{"compound": "AuPt2", "space_group": "P-3m1, No. 164", "method": "WC", "density of states within about 0.2 eV of the Fermi level [states/eV per atom]": 1.213, "mean Fermi velocity [10⁵ m/s]": 4.071}
{"compound": "Sc6AlGaN2", "space_group": "Fm-3m, No. 225", "method": "r2SCAN meta-GGA", "density of states within about 0.2 eV of the Fermi level [states/eV per atom]": 0.467}
{"compound": "CoAlCu", "space_group": "I4mm, No. 107", "method": "HSE06 hybrid DFT", "density of states within about 0.2 eV of the Fermi level [states/eV per atom]": 0.272, "mean Fermi velocity [10⁵ m/s]": 7.295, "shear modulus (Hill average) [GPa]": 85.66, "Young's modulus (Hill average) [GPa]": 218.5, "Poisson's ratio (Hill average)": 0.275, "longitudinal speed of sound in a polycrystal [km/s]": 6.238}
{"compound": "Zr2SSeTe2", "space_group": "P3m1, No. 156", "system": "uniaxially strained by +1.6% along [11-20]", "method": "LAK", "density of states within about 0.2 eV of the Fermi level [states/eV per atom]": 0.420}
{"compound": "SrLaAgIn", "space_group": "F-43m, No. 216", "method": "GGA-PBEsol", "density of states within about 0.2 eV of the Fermi level [states/eV per atom]": 0.741, "mean Fermi velocity [10⁵ m/s]": 4.048, "shear modulus (Hill average) [GPa]": 17.87, "Young's modulus (Hill average) [GPa]": 47.27, "elastic constant C11 [GPa]": 57.05, "elastic constant C12 [GPa]": 38.01}
{"compound": "TiIrCu", "space_group": "Cmcm, No. 63", "system": "at 2.5 GPa", "method": "HSEsol", "density of states within about 0.2 eV of the Fermi level [states/eV per atom]": 0.181}
{"compound": "HfPtPdCu", "space_group": "I-4m2, No. 119", "system": "+1.6% biaxial strain parallel to (001)", "method": "r2SCAN+SOC", "density of states within about 0.2 eV of the Fermi level [states/eV per atom]": 0.361, "mean Fermi velocity [10⁵ m/s]": 5.650, "mean in-plane stress, positive in tension [GPa]": 3.521}
{"compound": "Al3InSe4", "space_group": "Pm-3m, No. 221", "system": "uniaxially strained by +0.8% along [110]", "method": "r2SCAN meta-GGA", "remark": "doubtful", "density of states within about 0.2 eV of the Fermi level [states/eV per atom]": 0.466}
{"compound": "Ti4SiSn", "space_group": "C2/m, No. 12", "system": "at the lattice parameters of Ti4AlSn", "method": "WC", "density of states within about 0.2 eV of the Fermi level [states/eV per atom]": 0.880}
{"compound": "Li3ScAs2", "space_group": "P-3m1", "method": "PBEsol+U", "density of states within about 0.2 eV of the Fermi level [states/eV per atom]": 0.066}
{"compound": "TiCoCuIn", "space_group": "F-43m, No. 216", "method": "OFR2", "density of states within about 0.2 eV of the Fermi level [states/eV per atom]": 0.936, "mean Fermi velocity [10⁵ m/s]": 2.445}
{"compound": "Pd2Cu2Zn", "space_group": "I4/mmm, No. 139", "method": "GGA-PBEsol", "density of states within about 0.2 eV of the Fermi level [states/eV per atom]": 0.249, "shear modulus (Hill average) [GPa]": 58.33, "Young's modulus (Hill average) [GPa]": 157.5, "elastic constant C11 [GPa]": 225.5, "elastic constant C12 [GPa]": 139.7, "elastic constant C13 [GPa]": 162.0}
{"compound": "L10 CoPt", "space_group": "P4/mmm, No. 123", "system": "+2.4% [110] uniaxial strain, lateral dimensions fixed", "measured": "CoPt (P4/mmm): ordered moment = 1.7 μB (for Co, on a powder)", "method": "BEEF-vdW", "density of states within about 0.2 eV of the Fermi level [states/eV per atom]": 1.189, "mean Fermi velocity [10⁵ m/s]": 3.527, "spin polarisation near the Fermi level [%]": -68.01, "largest spin moment on one atom [μB]": 1.970, "energy relative to the unstrained cell [meV/atom]": 6.769, "uniaxial stress, positive in tension [GPa]": 6.472}
{"compound": "SrZn2SnSi", "space_group": "I4mm, No. 107", "method": "DFT-LDA", "density of states within about 0.2 eV of the Fermi level [states/eV per atom]": 0.241}
{"compound": "Li5Ag", "space_group": "P-62m, No. 189", "method": "r2SCAN meta-GGA", "density of states within about 0.2 eV of the Fermi level [states/eV per atom]": 0.375}
{"compound": "Mg3Cu3In", "space_group": "R-3m, No. 166", "method": "GGA-PBEsol", "remark": "doubtful", "density of states within about 0.2 eV of the Fermi level [states/eV per atom]": 0.327}
{"compound": "Ir3Pb2Al", "space_group": "P4/mmm, No. 123", "system": "at the lattice parameters of Ir3Ga2Al", "method": "r2SCAN meta-GGA", "density of states within about 0.2 eV of the Fermi level [states/eV per atom]": 0.726}
{"compound": "ScZrCoZn", "space_group": "P4mm, No. 99", "method": "HSE06 hybrid DFT", "density of states within about 0.2 eV of the Fermi level [states/eV per atom]": 0.444, "spin polarisation near the Fermi level [%]": -8.86, "shear modulus (Hill average) [GPa]": 64.33, "Young's modulus (Hill average) [GPa]": 158.0, "elastic constant C11 [GPa]": 164.2, "elastic constant C12 [GPa]": 62.81}
{"compound": "HfAl5", "space_group": "Cmmm, No. 65", "system": "uniaxially strained by +1% along [001]", "method": "GGA-PBEsol", "density of states within about 0.2 eV of the Fermi level [states/eV per atom]": 0.539, "energy relative to the unstrained cell [meV/atom]": 0.444, "uniaxial stress, positive in tension [GPa]": 0.738}
{"compound": "Nb4Ru2Mo3", "space_group": "P-3m1, No. 164", "method": "r2SCAN meta-GGA", "density of states within about 0.2 eV of the Fermi level [states/eV per atom]": 0.589}
{"compound": "NaCl-type InAs", "method": "HSE06 hybrid DFT", "density of states within about 0.2 eV of the Fermi level [states/eV per atom]": 0.492, "mean Fermi velocity [10⁵ m/s]": 8.737}
{"compound": "SnIrF6", "space_group": "R-3", "method": "r2SCAN meta-GGA", "density of states within about 0.2 eV of the Fermi level [states/eV per atom]": 0.559, "shear modulus (Hill average) [GPa]": 15.95, "Young's modulus (Hill average) [GPa]": 40.59, "elastic constant C11 [GPa]": 42.56, "elastic constant C12 [GPa]": 11.75, "elastic constant C13 [GPa]": 30.13}
{"compound": "MoGeSi", "space_group": "Cmmm, No. 65", "method": "HSE06 hybrid DFT", "density of states within about 0.2 eV of the Fermi level [states/eV per atom]": 0.055, "shear modulus (Hill average) [GPa]": 182.0, "Young's modulus (Hill average) [GPa]": 422.6, "Poisson's ratio (Hill average)": 0.161, "longitudinal speed of sound in a polycrystal [km/s]": 7.622, "transverse speed of sound in a polycrystal [km/s]": 4.844}
{"compound": "Co2N", "space_group": "Pnnm, No. 58", "system": "+2.4% biaxial strain parallel to (001)", "method": "rev-vdW-DF2", "density of states within about 0.2 eV of the Fermi level [states/eV per atom]": 0.915, "energy relative to the unstrained cell [meV/atom]": 11.17, "mean in-plane stress, positive in tension [GPa]": 8.081}
{"compound": "TaOs2In", "space_group": "Fm-3m, No. 225", "method": "AM05", "density of states within about 0.2 eV of the Fermi level [states/eV per atom]": 0.064}
{"compound": "Sr2LuWO6", "space_group": "C2/m, No. 12", "method": "r2SCAN meta-GGA", "density of states within about 0.2 eV of the Fermi level [states/eV per atom]": 0.353}
{"compound": "WMoSi3C5", "space_group": "R3m, No. 160", "method": "HSE12s", "density of states within about 0.2 eV of the Fermi level [states/eV per atom]": 0.259}
{"compound": "C40 VSi2", "method": "GGA-PBEsol", "density of states within about 0.2 eV of the Fermi level [states/eV per atom]": 0.587}
{"compound": "PtO2F", "space_group": "C222_1, No. 20", "method": "GGA-PBEsol", "remark": "doubtful: two programs disagree under PBEsol", "density of states within about 0.2 eV of the Fermi level [states/eV per atom]": 0.725}
{"compound": "MgScTi", "space_group": "P4/nmm, No. 129", "method": "r2SCAN-L", "density of states within about 0.2 eV of the Fermi level [states/eV per atom]": 1.194}
{"compound": "Y3InN", "space_group": "Pm-3m, No. 221", "system": "+1.5% biaxial strain parallel to (001)", "method": "WC", "density of states within about 0.2 eV of the Fermi level [states/eV per atom]": 0.411}
{"compound": "YPdP", "space_group": "P6_3/mmc, No. 194", "method": "MN12-SX", "remark": "doubtful", "density of states within about 0.2 eV of the Fermi level [states/eV per atom]": 0.245}